formula & symmetry & system & theory & remark & result & measured \\
\hline
HgZn$_2$BeTe$_4$ & No. 115 & - & r²SCAN+rVV10 & - & net magnetization 0.00 μB/atom & - \\
Ta$_2$PtS$_6$ & No. 164 & - & r2SCAN & - & E$_f$ -0.93 eV per atom & - \\
Ag$_2$HgGeTe$_4$ & No. 31 & (1 1 0) surface plane & r²SCAN+rVV10 & - & γ$_{surf}$ 0.26 J/m2 & - \\
MnPd$_2$Cd & No. 10 & - & r2SCAN & - & average volume per atom 15.9 Å^3/atom & - \\
Zr$_4$AlC$_3$ & No. 194 & (10$\bar{1}$0) surface plane & r2SCAN & - & γ$_{surf}$ 1.91 J/m2 & - \\
CuTiRuO$_6$ & No. 65 & - & r2SCAN & - & average volume per atom 10.2 Å^3/atom & - \\
Na$_4$Ga$_3$Ge$_3$O$_{12}$(OH) & No. 173 & - & r2SCAN & - & net magnetization 0.00 μB/atom & - \\
Co$_3$NiAlSi$_3$ & No. 146 & (10$\bar{1}$1) surface plane & r2SCAN & - & non-dissociative CH$_4$ adsorption energy with the r2SCAN functional -0.13 eV & - \\
Ti$_4$ZnN$_2$ & No. 63 & - & r2SCAN & - & E$_f$ -1.28 eV per atom & - \\
Ni$_3$HgIn$_2$ & No. 191 & - & r2SCAN & - & average volume per atom 17.1 Å^3/atom & - \\
monoclinic CoV$_2$O$_6$ & - & - & r²SCAN+U+rVV10 & - & average volume per atom 10.8 Å^3/atom & CoV2O6 (C2): volume 11.12 Å³/atom (diffraction) \\
Mn2Pt6B & Fm-3m & - & r2SCAN & - & average volume per atom 14.6 Å^3/atom & - \\
Ba3Ge2Te6 & R-3c & interstitial H & the study of a defect (r²SCAN, against HSE06's band edges) & - & E$_{form}$ (mid-gap Fermi level, growth conditions favoring the defect) 1.67 eV & - \\
La3Al2B3O12 & Ia-3d & (110) surface & r2SCAN & perhaps lowered by a distortion & γ$_{surf}$ 0.48 J/m2 & - \\
Al$_3$SbTe$_3$ & No. 160 & - & r²SCAN+rVV10 & - & incompressibility 41 GPa & - \\
Ti$_{47}$VCoGe$_{47}$ & No. 6 & - & r2SCAN & - & calculated E$_{gap}$ 0.00 eV & - \\
Ra$_3$Mo$_2$O$_9$ & No. 167 & (01$\bar{1}$2) surface plane, against: GaAs & HSE06, as a correction to r²SCAN & - & HSE06-calculated ionization energy (IE) 6.71 eV; electron affinity (EA) from the HSE06 hybrid functional 2.37 eV & - \\
Co2PtGe4As2 & P21/c & (010) surface & r2SCAN & - & γ$_{surf}$ 1.13 J/m2 & - \\
Ru$_2$Si & No. 189 & (11$\bar{2}$1) surface plane & r2SCAN & - & γ$_{surf}$ 2.09 J/m2 & - \\
Zn$_{15}$SiSe$_6$S$_{10}$ & No. 160 & Va$_{\mathrm{Zn}}^{×}$ defect & r²SCAN+rVV10 & - & total magnetic moment difference (cell with one vacancy minus perfect cell) 0.00 μ_B & - \\
LiCu$_3$HfTe$_4$ & No. 215 & - & DD-r²SCANH with spin-orbit coupling & - & calculated E$_{gap}$ 2.37 eV & - \\
Nb2Ni7 & C2/m & - & r2SCAN & - & density 9.26 g cm⁻³; E$_{hull}$ (compound itself excluded from the hull) 29 meV atom⁻¹; crystal binding energy relative to isolated atoms 5.27 eV per atom; total density of states (TDOS) at E$_F$ 0.66 per eV per atom & - \\
SrLaY$_4$O$_8$ & No. 31 & - & r2SCAN & - & E$_f$ -3.59 eV per atom & - \\
Be2Sn3Se3S3Cl4 & P-1 & - & HSE06 & - & calculated E$_{gap}$ 1.63 eV & - \\